Simulation summary

compound; symmetry; system; lab value; functional; result
stage-1 rubidium graphite; -; -; a = 4.926, b = 8.532, c = 22.471 Å (X-ray diffraction, on the paper's own axes); optB88-vdW; "cell length a 4.965 angstrom; lattice constant b 8.600 angstrom; c-axis length 22.559 angstrom"
ScSI; Pmmn, no. 59; structure relaxed with r2SCAN+rVV10; -; QSGW; computed VBM–CBM gap 3.67 eV
Mg3Sb2 (trimagnesium diantimonide); P-3m1, no. 164; -; a = 4.563, c = 7.234 Å (300 K, synchrotron powder XRD); AM05; "cell length a 4.556 angstrom; c-axis length 7.186 angstrom"
hexagonal perovskite Ta4Ba5O15; -; -; a = 5.79, c = 11.802 Å (powder XRD); r2SCAN+D3; "cell length a 5.783 angstrom; c-axis length 11.798 angstrom"